With r2SCAN+U, we obtain for FeAlO3 (space group C2/m) a mean atomic volume of 9.9 Å³ per atom. When FeAlO3 (Pna21) is measured, the volume is 9.82 Å³/atom (30 K, diffraction). With GGA-PBEsol, we obtain for Nb4Fe2Ge (space group P6/mmm) a density of 8.94 g cm⁻³ and a DOS at EF of 0.93 per eV per atom. Calculations on Ba2HF3 (space group Pn-3m) with HSE yield a calculated minimum vertical gap between the valence and conduction bands of 4.41 eV. With r2SCAN+rVV10, we obtain for CuHg3AlO5 (space group P2_1) a calculated bandgap energy of 1.12 eV. Calculations on O-form P2O5 with HSE yield a calculated minimum vertical gap between the valence and conduction bands of 7.67 eV. Calculations on Cu2OF2 (space group C2/c) with r2SCAN+rVV10 yield a mean atomic volume of 10.9 Å³ per atom. Calculations on Ga4AsP3 (space group P-43m) with HSE yield a total magnetic moment per atom of 0.00 μ_B/atom. With r2SCAN+rVV10, we obtain for Rb2Cr2Te2S (space group P2/m) a total magnetic moment per atom of 0.00 μ_B/atom. Calculations on MgAl2Se4 (space group C2/m) with r²SCAN yield a mean atomic volume of 21.4 Å³ per atom. With r2SCAN+rVV10, we obtain for Sr2SnC3 (space group Pmmm) a formation energy per atom of -0.10 eV/atom. With r²SCAN, we obtain for NaAgFe2S4 (space group P2_1) a site magnetic moment (max.) of 3.71 Bohr magnetons and a magnetic polarization J of 0.63 T. Calculations on Y2IrO5 (space group P-4m2) with r²SCAN yield a mean atomic volume of 12.9 Å³ per atom.